Calculated properties

crystal	space group	system	theory	remark	result	measured
InAlBi2	I-42d	-	PET-OMAD-S (machine-learned potential)	-	C44 23.41 GPa; ν_VRH 0.305; vL (polycrystal) 3.051 km/s; speed of sound (shear waves, polycrystal) 1.615 km/s; Debye temperature ΘD from the average sound velocity 164.6 K	-
InGa₅P₂As₄	Pm	-	DFT (r2SCAN)	-	theoretical band-gap energy 0.96 eV	-
Zr₂Nb₃Fe	R-3m	-	r2SCAN+rVV10	-	DOS within ~0.4 eV of EF 0.850 states/eV per atom	-
InAl2N2P	Cm	As substituting for N (site 3 of 4), 1 in 12	r2SCAN+D3(BJ)	-	substitutional energy 1.68 eV	-
Pb₅S₂Te₃	C2/m	As_Te defect (site 1 of 2), substituted fraction x = 1/9	hybrid DFT (HSE06)	-	theoretical maximum bandgap in the neighbourhood of the Fermi energy 0.715 eV; theoretical energy of the lowest unoccupied state relative to the highest occupied state 0.000 eV	-
HoOH	F-43m	-	WC	-	largest atomic spin magnetic moment 3.846 Bohr magnetons	-
GeS₂	P4₂/nmc	-	MVS	-	threshold energy for strong absorption (10 per micrometer) 4.279 eV; power reflection coefficient at 589 nm 18.17 %; real refractive index (589 nm) 2.486; real refractive index (193 nm) 2.903	GeS2 (amorphous): refractive index 2.1635 (at 532 nm)
L12 Ni₃Fe	Pm-3m	-	DFT (LDA)	-	DOS within ~0.4 eV of EF 0.997 states/eV per atom; spin polarisation near the Fermi level -57.63 %; largest atomic spin magnetic moment 2.747 Bohr magnetons	ordered moment 2.75 μB (for Fe, neutron diffraction)
Sr₅Sn₂	-	(001)-cut slab, ~8 Å thick	DFT-PBEsol	-	length of lattice vector a 7.532 Å; b-axis lattice constant 9.750 Å; mean nearest-neighbour (NN) spacing 3.288 Å; thickness excluding van der Waals radii 6.980 Å	-
KCd₄As₃	R-3m	-	MS-PBEl	-	DOS within ~0.4 eV of EF 0.074 states/eV per atom	-
AlFe₉Si₆	C2/m	far configuration	DFT-PBEsol	-	DOS within ~0.4 eV of EF 0.800 states/eV per atom; spin polarisation near the Fermi level -23.07 %; largest atomic spin magnetic moment 1.914 Bohr magnetons	-
(010)-oriented Sc₃Si surface	Pnma	12.6 Å thick film	MACE-MPA-0 (machine-learned potential)	-	γ_surf 1.43 J/m²	-
Sc₄CoSb	C2/c	-	hybrid DFT (HSE06)	doubtful: it includes the strain energy of another functional's geometry	E_f -0.49 eV/atom	-
Hf₂V₃Pt	R-3m	Zn_Pt defect, substituted fraction x = 1/4	DFT-PBEsol	-	DOS within ~0.4 eV of EF 0.945 states/eV per atom	-
Nb5W4Mo	P4/mmm	-	DFT (r2SCAN)	-	theoretical band-gap energy 0.00 eV	-
Ti₃AlN	Cmcm	-	BEEF-vdW	-	theoretical band-gap energy 0.00 eV	-
Bi2Sb2S3Te3	Pm	-	DFT (LDA)	doubtful: it includes the strain energy of another functional's geometry	E_f -0.26 eV/atom	-
ScIn₂N₃	P3m1	-	TASK	-	conduction-band effective mass 0.19 mₑ	-
CoPd₉Cu₂	P4/mmm	neutral Hᵢ defect, relative to the pure elements, supercell of 48 atoms	PET-OMat-S (machine-learned potential)	not the ground state	E_form -0.10 eV	-
SrPtO3	R-3	(11-20) surface, 11.1 Å film	hybrid DFT (HSE06)	-	theoretical band-gap energy 2.14 eV	-
ScPtNiGa	P63mc	(10-10) surface, 7.2 Å film	DFT-PBEsol	-	work function Φ 4.04 eV	-
Sc₂TeSe	R3m	I_Te defect, 14.3% I-doped	hybrid DFT (HSE06)	-	DOS within ~0.4 eV of EF 0.444 states/eV per atom	-
LaB₄C₄	P-6m2	-	optPBE-vdW	doubtful: the cell and its end members may not have kept one structure	LaC₈–LaB₈ mixing energy (P6/mmm endmembers as reference) -358.9 meV/atom	-
SnPtGe	F-43m	-	PET-MAD-S 1.6 (machine-learned potential)	-	K0 92 GPa	-